r2SCAN run on ThIrGe2 (Cmcm) finished: ΔHf = -0.85 eV/atom
r2SCAN run on MoSBr (F-43m) finished: ΔHf = -0.93 eV/atom
r2SCAN run on Mo3Ge4Si2 (I4/mmm, #139) finished: ΔHf = -0.20 eV/atom
r²SCAN+rVV10 run on CsN3 (P4/mmm) finished: ΔHf = -0.23 eV/atom [experiment: CsN3 (I4/mcm): formation enthalpy -9.915 kJ/mol (thermochemical measurement)]
rev-vdW-DF2 run on Cs7BiTe (Amm2, #38) finished: ΔHf = -0.49 eV/atom
r2SCAN run on monazite-type BiAsO4 finished: ΔHf = -1.43 eV/atom [experiment: BiAsO4 (phase not stated): formation enthalpy -795.21 kJ/mol (298.15 K)]
r2SCAN run on DyRh3B2 (P6/mmm, #191) finished: ΔHf = -0.79 eV/atom
r2SCAN run on SrBiO2I (Cmmm) finished: ΔHf = -2.01 eV/atom
r²SCAN+rVV10 run on Y2GeI2 (R-3m, #166) finished: ΔHf = -1.45 eV/atom
r²SCAN+rVV10 run on Ba2ThC6 (P2_1/c, #14) finished: ΔHf = -0.18 eV/atom
r2SCAN run on Cu3I2Cl (C2/m, #12) finished: ΔHf = -0.31 eV/atom
r2SCAN run on KPdPb (Pnma) finished: ΔHf = -0.25 eV/atom
r²SCAN+rVV10 run on LaPdAs (P6_3/mmc, #194) finished: ΔHf = -1.40 eV/atom
r2SCAN run on UWB4 (Cmmm, #65) finished: ΔHf = -0.54 eV/atom
r²SCAN+rVV10 run on Au2ZrCl6 (C2/m, #12) finished: ΔHf = -1.27 eV/atom
r2SCAN run on ScCoNi (P3m1, #156) finished: ΔHf = -0.37 eV/atom
r2SCAN run on Cs2SiTeSe2 (C2/m, #12) finished: ΔHf = -1.06 eV/atom
r2SCAN run on NaPtAs (I4_1md, #109) finished: ΔHf = -0.53 eV/atom
r²SCAN+rVV10 run on Cs3Sc2I2Cl7 (C2/c) finished: ΔHf = -2.31 eV/atom
r2SCAN run on CsPaF6 (Cmme, #67) finished: ΔHf = -3.90 eV/atom
r2SCAN run on CoNiP (Pnma, #62) finished: ΔHf = -0.51 eV/atom
r2SCAN run on Mg2Au3PaO6 (P63/mcm) finished: ΔHf = -2.12 eV/atom
r2SCAN run on cubic BaZrO3 (Pm-3m) finished: ΔHf = -3.60 eV/atom [experiment: formation enthalpy -1780 kJ/mol (298 K, Barin's thermochemical tables)]
r2SCAN run on Li5HO2 (Imm2, #44) finished: ΔHf = -1.55 eV/atom
HSE06 run on TlAlO2 (R32, #155) finished: ΔHf = -2.16 eV/atom
r2SCAN run on CsTlF2 (P2_1/m, #11) finished: ΔHf = -2.34 eV/atom
PBE run on CrB-type YSi finished: ΔHf = -0.86 eV/atom [experiment: formation enthalpy -135 kJ/mol (298 K)]
r²SCAN+rVV10 run on ThNH (F-43m) finished: ΔHf = -1.50 eV/atom
r²SCAN+rVV10 run on KZrTe2 (R-3m, #166) finished: ΔHf = -1.17 eV/atom
r2SCAN run on Fe3Pd2CuSb3 (Pm, #6) finished: ΔHf = 0.02 eV/atom
r²SCAN+rVV10 run on TlHgCl3 (Pnma, #62) finished: ΔHf = -1.02 eV/atom
PBE run on beta-MoGe2 finished: ΔHf = -0.14 eV/atom